Compound	Space group	Case	Theory	Remark	Result	measured
zircon-type LuPO$_4$	-	+3% axial strain in the [001] direction	r2SCAN+D4	-	V/N 12 Å^3/atom	unstrained LuPO4 (I41/amd): volume 11.44 Å³/atom (298 K, diffraction)
Cs$_2$CdO$_2$	I4/mmm, No. 139	-	PET-OMat-S (machine-learned potential)	without LO-TO splitting	ω$_{max}$(Γ) 599 cm-1	-
W$_8$Hg	I4/mmm, No. 139	+3.6% axial strain in the [001] direction	DFT-PBEsol	-	V/N 16 Å^3/atom	-
NiAs-type IrSn	-	-	DFT-PBEsol	-	V/N 19 Å^3/atom	volume 19.05 Å³/atom (diffraction)
BeGaAlTe$_4$	I$\bar{4}$, No. 82	-	GW (G0W0 from PBEsol)	-	computed band gap 1.8 eV	-
AgLiCdSiS$_4$	I$\bar{4}$, No. 82	-	MACE-MPA-0 (machine-learned potential)	-	V/N 22 Å^3/atom	-
Rb$_4$Al$_3$GaSi$_2$Ge$_2$	Imm2, No. 44	-	DFT (r2SCAN)	-	enthalpy of formation -0.2 eV/atom	-
SnSe$_2$	R$\bar{3}$m, No. 166	-	rVV10	-	frequency of the lowest Γ-point optical mode (negative values denote imaginary frequencies) 93.96 cm-1	-
Ni$_2$Si$_3$	P6$_3$/mmc, No. 194	-	rMS-RPBEl	-	V/N 13 Å^3/atom	-
AgTaO$_3$	C2/m, No. 12	(010)-plane biaxial strain: -0.8%	DFT (r2SCAN)	-	energy difference ΔE with respect to the unstrained lattice 1.103 meV per atom; mean in-plane normal stress in the tension-positive convention -1.557 GPa	-
ZnSiS$_3$	R$\bar{3}$, No. 148	-	DFT-PBEsol	-	C33 26.38 GPa; C44 4.42 GPa; Voigt-Reuss-Hill Poisson ratio ν$_{VRH}$ 0.293	-
TiTaCN	R$\bar{3}$m, No. 166	-	N12	doubtful: it includes the strain energy of another functional's geometry	enthalpy of formation -1.0 eV/atom	-
CsRbSn$_2$F$_6$	Amm2, No. 38	-	hybrid DFT (HSE06)	-	computed band gap 3.7 eV	-
VCrTi$_2$Ta$_2$C$_6$	C2, No. 5	-	AM05	-	electronic density of states near the Fermi level (within about 0.4 eV) 0.467 states/eV per atom; spin polarization ratio near the Fermi energy 9.08 %; maximum local spin moment 1.322 μ_B	-
Ga$_3$AlP$_2$As$_2$	Fmm2, No. 42	-	hybrid DFT (HSE06)	-	V/N 22 Å^3/atom	-
NaSbSe$_2$	R$\bar{3}$m, No. 166	in the NaGdSe$_2$ lattice	hybrid DFT (HSE06)	-	computed band gap 1.0 eV	unstrained NaSbSe2 (Fm-3m): band gap 1.3 eV (298 K, approximate)